DFT results

MnCo₃ (R3̄m) | DFT-PBEsol | density 8.826 g/cm³ | mean distance to the nearest neighbour 2.416 Å | lattice constant a 7.884 Å | lattice constant c 2.430 Å | mean distance from the Co site to its 8 nearest neighbours 2.419 Å
Hf₂Sn₂S₇Te (Cm) | DFT-r2SCAN | lattice constant a 12.86 Å | lattice constant b 7.474 Å | lattice constant c 7.399 Å | density 5.300 g/cm³ | mean distance to the nearest neighbour 2.562 Å | β of the conventional cell 123.5 °
AlAg (R3̄m) | AM05 | density of states within about 0.2 eV of the Fermi level 0.309 states/eV per atom | mean Fermi velocity 10.24 10⁵ m/s
GeSi₂O₆ (C2), +0.5% (001) biaxial strain | DFT-PBE | computed smallest direct gap 4.737 eV
alpha-Ta₂C, -1.5% (0001) biaxial strain | DFT-r2SCAN | volume 13.6 Å³/atom [measured: unstrained Ta2C (P-3m1): volume 13.77 Å³/atom (293 K, diffraction)]
WVSb₂ (P6̄m2) | DFT-PBE | computed band gap 0.00 eV
In2NSb (R3m), +0.75% uniaxial strain along [11-20] | DFT-PBE | density of states within about 0.2 eV of the Fermi level 0.312 states/eV per atom
β-NaFeO2-type MgSiN₂, +2% (010) biaxial strain | MACE-MPA-0 (machine-learned potential) | volume 11.1 Å³/atom
HgZnS₂ (Cm), under uniaxial strain of -1.5% in the [010] direction | DFT (LDA) | volume 21.6 Å³/atom
Bi₂Te₃ (R3̄m) | PET-OMat-S+D3(BJ) (machine-learned potential) | shear modulus (Hill average) 17.71 GPa | Young's modulus (Hill average) 46.49 GPa | elastic constant C11 66.78 GPa | elastic constant C12 24.52 GPa | elastic constant C13 33.79 GPa | elastic constant C33 54.10 GPa [measured: shear modulus 18 GPa (polycrystal, 300 K, resonant ultrasound), Young's modulus 47 GPa (polycrystal, 300 K, resonant ultrasound), C11 68.47 GPa (single crystal, 300 K, sound velocity), C12 21.77 GPa (single crystal, 300 K), C13 27.04 GPa (single crystal, 300 K), C33 47.7 GPa (280 K, ultrasound)]
RbGaO2 (Fd-3m), +1% biaxial strain in the (001) plane | DFT-PBEsol (remark: doubtful) | strain normal to the (001) plane -1.688 %
Cr4C3N (Pm-3m) | DFT-PBEsol (remark: not the ground state) | magnetic moment 0.63 μB/atom
YSc2In3N6 (C2/m) | DFT-PBEsol | volume 12.3 Å³/atom
orthorhombic ZnSiN₂ (Pna2₁), under 5 GPa | DFT (LDA) (remark: doubtful) | hole mass (harmonic mean over directions) 1.117 m_e
SiC (P6₃/mmc) | DFT-PBEsol | density of states within about 0.2 eV of the Fermi level 0.123 states/eV per atom | energy relative to the Cm structure 443.7 meV/atom
AlN | DFT-PBEsol | formation energy -1.50 eV/atom [measured: formation enthalpy -1.65 eV/atom (298 K, Kubaschewski thermochemical tables)]
SnGeF₈ (C2/m), under uniaxial strain of +1% in the [010] direction | PBE+D3(BJ) | computed band gap 3.40 eV
GaAlP₂ (R3m), under 6 GPa | DFT-r2SCAN (remark: doubtful: the k-points may have missed a band edge, or a crossing of bands) | electron effective mass 0.38 m_e
ferroelectric LiTaO₃ | vdW-DF | electron effective mass 1.24 m_e
In3BN4 (Cm) | DFT-HSE06 | computed band gap 1.05 eV
HfZrMo4 (F-43m), -3% uniaxial strain along [001] | DFT-PBE | volume 18.1 Å³/atom
Zn3SSeTe (P3m1), -1.5% biaxial strain in the (0001) plane | GLLB-SC | electron effective mass 0.13 m_e
PbSiP₂ (P3m1), under 8 GPa | PBE+D3(BJ) | change in volume -16.37 %
NaBiO₂ (R3̄m) | SevenNet-0+D3(BJ) (machine-learned potential) | volume 14.9 Å³/atom [measured: NaBiO2 (C2/c): volume 15.60 Å³/atom (diffraction)]